Simulation summary

orthorhombic NbPdSi [Pnma, no. 62], +1.2% biaxial strain in the (010) plane; r2SCAN; lattice constant a 6.542 Å; lattice constant b 3.696 Å; lattice constant c 7.542 Å; density 8.283 g/cm³; mean distance to the nearest neighbour 2.516 Å; shortest distance from Pd to its first shell of neighbours 2.425 Å [experimental value: NbPdSi (Pnma): a = 6.43, b = 3.767, c = 7.444 Å (Guinier powder X-ray diffraction, on the paper's own axes)]
monoclinic CsAgS3 [C2/c, no. 15]; HSE06; lattice constant a 6.218 Å; lattice constant b 13.74 Å; lattice constant c 7.734 Å; density 3.639 g/cm³; mean distance to the nearest neighbour 2.428 Å; β of the conventional cell 111.4 °
monoclinic Nb2BiS6 [C2/m, no. 12]; r2SCAN; lattice constant a 11.61 Å; lattice constant b 4.826 Å; lattice constant c 8.427 Å; density 4.592 g/cm³; mean distance to the nearest neighbour 2.452 Å; β of the conventional cell 115.9 °
monoclinic C2H6Hg2O6Se2 [C2/c, no. 15], at 6 GPa; HSE06+D3; lattice constant a 14.23 Å; lattice constant b 8.043 Å; lattice constant c 8.606 Å; density 5.751 g/cm³; mean distance to the nearest neighbour 1.465 Å; mean distance from the Se site to its 3 nearest neighbours 1.636 Å
monoclinic C6FI2N3O6 [C2, no. 5]; HSE06+D3; lattice constant a 11.09 Å; lattice constant b 8.758 Å; lattice constant c 6.371 Å; density 2.607 g/cm³; mean distance to the nearest neighbour 1.372 Å; β of the conventional cell 95.98 °
hexagonal CsScS2 [P63/mmc, no. 194], at 1 GPa; HSE06; lattice constant a 3.852 Å; lattice constant c 15.75 Å; density 3.972 g/cm³; mean distance to the nearest neighbour 2.809 Å; shortest distance from Cs to its first shell of neighbours 3.391 Å; longest distance from Cs to its first shell of neighbours 3.391 Å
μ-Nb6Co7 [R-3m], at 5 GPa; r2SCAN; lattice constant a 4.831 Å; lattice constant c 25.55 Å; density 9.357 g/cm³; mean distance to the nearest neighbour 2.494 Å; shortest distance from Co to its first shell of neighbours 2.374 Å; longest distance from Co to its first shell of neighbours 2.911 Å
tetragonal Hf4Pd2AgAu5 [I4mm, no. 107], I4mm order with 40% unlike pairs; r2SCAN; lattice constant a 4.967 Å; lattice constant c 17.37 Å; density 15.65 g/cm³; mean distance to the nearest neighbour 2.832 Å
monoclinic HfTiVSe6 [Cm, no. 8], +3% uniaxial strain along [010]; r2SCAN+D3(BJ); lattice constant a 13.47 Å; lattice constant b 3.679 Å; lattice constant c 8.668 Å; density 6.098 g/cm³; mean distance to the nearest neighbour 2.543 Å; shortest distance from Hf to its first shell of neighbours 2.609 Å
tetragonal Mn2Co4AlGe [P4/mmm, no. 123], +1.5% uniaxial strain along [001]; r2SCAN; lattice constant a 3.991 Å; lattice constant c 5.760 Å; density 8.057 g/cm³; mean distance to the nearest neighbour 2.457 Å; shortest distance from Ge to its first shell of neighbours 2.453 Å; longest distance from Ge to its first shell of neighbours 2.453 Å
trigonal InGa5AsSb5 [P3m1, no. 156], +1.2% uniaxial strain along [0001]; r2SCAN; lattice constant a 4.327 Å; lattice constant c 21.47 Å; density 5.473 g/cm³; mean distance to the nearest neighbour 2.627 Å; shortest distance from Sb to its first shell of neighbours 2.657 Å; longest distance from Sb to its first shell of neighbours 2.860 Å
monoclinic AuCuO [P21/m, no. 11]; HSE06; lattice constant a 4.573 Å; lattice constant b 6.417 Å; lattice constant c 6.298 Å; density 9.950 g/cm³; mean distance to the nearest neighbour 1.928 Å; β of the conventional cell 92.70 °
monoclinic ScTa5 [Cm, no. 8], at 1 GPa; r2SCAN; lattice constant a 11.32 Å; lattice constant b 2.752 Å; lattice constant c 7.413 Å; density 13.99 g/cm³; mean distance to the nearest neighbour 2.752 Å; shortest distance from Ta to another atom 2.752 Å
monoclinic MnSbS2Br [C2/m, no. 12], -2% biaxial strain in the (001) plane; r2SCAN; lattice constant a 12.46 Å; lattice constant b 3.770 Å; lattice constant c 9.788 Å; density 4.632 g/cm³; mean distance to the nearest neighbour 2.550 Å; shortest distance from Sb to its first shell of neighbours 2.492 Å [experimental value: MnSbS2Br (C2/m): a = 12.669, b = 3.851, c = 9.585 Å (diffraction, on the paper's own axes)]
rhombohedral Li2PbF6 [R3, no. 146]; PBEsol; lattice constant a 5.310 Å; lattice constant c 13.89 Å; density 4.923 g/cm³; mean distance to the nearest neighbour 2.027 Å
monoclinic NiAg2 [C2/m, no. 12], at 16 GPa; r2SCAN; lattice constant a 9.173 Å; lattice constant b 2.734 Å; lattice constant c 7.038 Å; density 11.19 g/cm³; mean distance to the nearest neighbour 2.491 Å; mean distance from the Ag site to its first shell of neighbours 2.738 Å
Fe4Pt3Pd [Pmmm]; r2SCAN; lattice constant a 3.719 Å; lattice constant b 3.860 Å; lattice constant c 7.717 Å; density 13.72 g/cm³; mean distance to the nearest neighbour 2.674 Å
Ti2V2CN3 [Cmmm]; r2SCAN; lattice constant a 5.927 Å; lattice constant b 8.385 Å; lattice constant c 2.966 Å; density 5.671 g/cm³; mean distance to the nearest neighbour 2.061 Å; shortest distance from Ti to its first shell of neighbours 2.084 Å
trigonal TiHf2S2Se4 [P3m1, no. 156], at 0.5 GPa; r2SCAN+rVV10; lattice constant a 3.642 Å; lattice constant c 17.95 Å; density 6.323 g/cm³; mean distance to the nearest neighbour 2.572 Å; mean distance from the Hf site to its 6 nearest neighbours 2.619 Å
cubic Mn2Co21B6 [Fm-3m, no. 225], at 1.5 GPa; r2SCAN; lattice constant a 10.39 Å; density 8.365 g/cm³; mean distance to the nearest neighbour 2.106 Å; shortest distance from Mn to its first shell of neighbours 2.391 Å; longest distance from Mn to its first shell of neighbours 2.391 Å; change in volume -0.684 %
triclinic Ga2TeSe2 [P1, no. 1], +2.4% biaxial strain in the (001) plane; r2SCAN; lattice constant a 7.065 Å; lattice constant b 7.094 Å; lattice constant c 6.916 Å; density 4.909 g/cm³; mean distance to the nearest neighbour 2.440 Å; shortest distance from Se to its first shell of neighbours 2.356 Å
Ca2BiTlS5 [Cmc21], at 6 GPa; r2SCAN; lattice constant a 3.886 Å; lattice constant b 16.85 Å; lattice constant c 11.94 Å; density 5.553 g/cm³; mean distance to the nearest neighbour 2.630 Å; mean distance from the Tl site to its 5 nearest neighbours 2.619 Å
Co2AgS4 [Fd-3m]; r2SCAN; lattice constant a 9.699 Å; density 5.153 g/cm³; mean distance to the nearest neighbour 2.282 Å
rhombohedral MgSn2As2 [R-3m, no. 166]; r2SCAN; lattice constant a 4.059 Å; lattice constant c 25.38 Å; density 5.662 g/cm³; mean distance to the nearest neighbour 2.781 Å